DFT results

## InS (I4/mmm)
r²SCAN+D3(BJ) results
energy relative to the Pnnm phase: 26.58 meV/atom

## Ba$_{2}$SiO$_{4}$ (Fddd)
rigid-ion Morse (force field) results
atomic volume: 17.8 A^3/atom
expt.: Ba2SiO4 (Pnma): volume 15.84 Å³/atom (diffraction)

## ordered Sn$_{0.375}$Ge$_{0.625}$ (I$\bar{4}$2m)
r2SCAN results
ΔH$_{f}$: 0.31 eV per atom

## yttrium rhodium antimonide (Y$_{2}$Rh$_{2}$Sb) (Immm)
r²SCAN+SOC results
atomic volume: 21.1 A^3/atom